r2SCAN meta-GGA run on Tb2Ti2O5S2 (space group I4/mmm, #139) finished: enthalpy of formation = -3.21 eV per atom
r2SCAN+U run on VO2 (space group P1) finished: cell volume per atom = 10.2 Å^3/atom [experimental value: VO2 (P21/c): volume 9.84 Å³/atom (diffraction)]
r2SCAN+rVV10 run on ordered Sr2Sb0.5As0.5 (space group P4/mmm, #123) finished: total DOS at the Fermi energy calculated with SOC = 0.44 per eV per atom
r2SCAN+rVV10 run on C15H8Cl5NO (space group P-1, #2) finished: Bader volume averaged over C sites = 9.4 Å3, Bader volume averaged over H sites = 6.6 Å3, Bader volume averaged over O sites = 13.8 Å3, Bader volume averaged over N sites = 22.5 Å3, Bader volume averaged over Cl sites = 27.8 Å3
r2SCAN+U run on Ag2FeTeO6 (space group R-3, #148) finished: cell volume per atom = 11.5 Å^3/atom
r2SCAN+rVV10 run on InSn2Bi (space group I4/mmm) finished: σ_abs/V for a small spherical nanoparticle in water at λ = 400–700 nm = 5.3 μm²/μm³, σ_abs/V for a small spherical nanoparticle in water at λ = 700–1350 nm = 1.0 μm²/μm³
r2SCAN meta-GGA run on intermetallic Sm2Tl (space group Pmmn, #59) finished: B_0 = 54 GPa
r2SCAN meta-GGA run on intermetallic SrNi4In6 (space group I-42m, #121) finished: rigidity modulus = 47.9 GPa, Young's modulus = 121 GPa, Poisson's ratio ν = 0.27, volumetric mass density = 7.76 g/cm^3, bulk modulus (K) = 86.5 GPa, universal elastic anisotropy (A_U) = 0.24